1. HfSi2V (Pmmm): DFT-LDA compression modulus 159 GPa
2. PbHfCl6 (Pmma): rVV10 (remark: doubtful) average DOS within approximately ±0.4 eV of the Fermi level 0.298 states/eV per atom
3. TaMnFe4 (P-6m2), on the lattice of VMnFe4: GGA-PBEsol (remark: doubtful) magnetic moment per atom 0.4 μB/atom
4. LaN2Y (R-3m): GGA-PBE volumetric mass density 6.380 g/cm^3, avg. NN distance rNN 2.529 Å
5. Cu12Sn3Sb (Pmm2), +0.75% biaxial strain in the (001) plane: PET-OMat-S (machine-learned potential) V/N 15 A^3/atom
6. Ge7Sn5 (C2), (010) biaxial strain, ε = +1.5%: GGA-PBEsol calculated E_gap 0.0 eV
7. LuO8Si2Ta (I-4m2): SevenNet-l3i5 (machine-learned potential) lowest optical-branch frequency at the BZ center (negative for an imaginary mode) 128.2 cm^-1
8. Cs2I6PbSn (P4/mmm): PET-OMat-S (machine-learned potential) (remark: without LO-TO splitting) ω_max(Γ) 110 cm^-1
9. cubic SRO: vdW-DF-C09 (remark: doubtful) ΔEf -2.1 eV per atom
10. 2H-CuGaO2 (P63/mmc), +0.8% biaxial strain in the (0001) plane: GGA-PBE E_strained − E_unstrained 0.991 meV atom⁻¹, half-trace of the in-plane stress tensor (compression negative) 2.008 GPa
11. TiVO4 (P21/c): r²SCAN V/N 10 A^3/atom
12. 1T-niobium diselenide, (0001) biaxial strain, ε = -3%: GFN1-xTB (tight binding) lowest optical-branch frequency at the BZ center (negative for an imaginary mode) 116.0 cm^-1
13. VW3 (Cmmm): SCAN average DOS within approximately ±0.2 eV of the Fermi level 0.448 states/eV per atom, Fermi velocity averaged over the Fermi surface 6.347 10⁵ m/s
14. AuInSn (Amm2), +2% uniaxial strain along [001], other dimensions held: PET-OMAD-S (machine-learned potential) E_strained − E_unstrained 2.243 meV atom⁻¹, uniaxial stress σ (positive in tension) 1.413 GPa
15. NbO4Zr (P21/m), in the unit cell of ZrTiO4: GGA-PBEsol avg. NN distance rNN 1.969 Å, Nb-site bond length averaged over the 5 nearest neighbours 1.999 Å
16. Ge2Ni3PtSi2 (Pm), under 6 GPa: GGA-PBE unit cell dimension a 5.328 Å, b 3.460 Å, cell length c 5.772 Å, volumetric mass density 8.937 g/cm^3, avg. NN distance rNN 2.331 Å, shortest Pt–neighbor distance in the first coordination shell 2.358 Å
17. PbCdS2 (P3m1), at 3 GPa: PET-OMat-S (machine-learned potential) V/N 29 A^3/atom
18. Cd2Mg5O7 (C2/m), (001) biaxial strain, ε = -3%: PET-OMat-S (machine-learned potential) V/N 11 A^3/atom
19. ReS3TeW (P3m1): PBE+D3(BJ) average DOS within approximately ±0.2 eV of the Fermi level 0.446 states/eV per atom, spin polarisation in the vicinity of the Fermi level 5.42 %, max. atomic spin moment ms 0.231 μB
20. cesium hexafluorohafnate (P-3m1): GGA-PBEsol ΔEf -3.5 eV per atom
21. SSe2TeZn4 (Pm), (010) biaxial strain, ε = -1.5%: Stillinger-Weber (force field) V/N 23 A^3/atom
22. COVW (P3m1): GGA-PBE volumetric mass density 9.308 g/cm^3, avg. NN distance rNN 1.947 Å, unit cell dimension a 2.975 Å, cell length c 6.116 Å, V-site bond length averaged over the 4 nearest neighbours 1.979 Å
23. AlN3Sc2 (Imm2): GGA-PBEsol V/N 13 A^3/atom
24. TiSiO4 (Cmmm): r²SCAN+rVV10 directionally averaged hole effective mass (harmonic mean) 1.750 m_0
25. GeSi7 (Pmm2), +3% shear strain between [100] and [010]: HSE calculated minimum direct energy gap 1.170 eV
26. rock-salt ScN (Fm-3m): r²SCAN V/N 11 A^3/atom; vs measured: volume = 10.94 Å³/atom (diffraction)
27. rocksalt molybdenum monocarbide, in the unit cell of NbC: r²SCAN average DOS within approximately ±0.2 eV of the Fermi level 0.695 states/eV per atom, Fermi velocity averaged over the Fermi surface 5.501 10⁵ m/s, max. atomic spin moment ms 0.000 μB
28. GeSi5Sn2 (Cm), +2.4% [001] uniaxial strain: GGA-PBE E_strained − E_unstrained 3.872 meV atom⁻¹, uniaxial stress σ (positive in tension) 2.160 GPa
29. manganese bismuth (P63/mmc), (0001) biaxial strain, ε = -1.2%: GGA-PBEsol unit cell dimension a 4.161 Å, cell length c 5.693 Å, volumetric mass density 10.27 g/cm^3, avg. NN distance rNN 2.792 Å, shortest Mn–neighbor distance in the first coordination shell 2.792 Å, largest Mn–ligand distance in the first coordination shell 2.846 Å; vs measured: unstrained MnBi (NiAs type, P63/mmc): a = 4.309, c = 6.132 Å; unstrained MnBi (hexagonal, P63/mmc): density = 8.8 g/cm³
30. As5GaIn5P (Cm): MACE-MPA-0 (machine-learned potential) (remark: without LO-TO splitting) ω_max(Γ) 302 cm^-1
31. Br2MnO2Ti (Pmm2), +2% [100] uniaxial strain: DFT-LDA V/N 18 A^3/atom
32. MgCuZn4O6 (P3m1), +3% biaxial strain in the (0001) plane: GGA-PBE (remark: doubtful: the average over energy may be far from the value at the Fermi level itself, and can even change the other way) average DOS within approximately ±0.4 eV of the Fermi level 0.242 states/eV per atom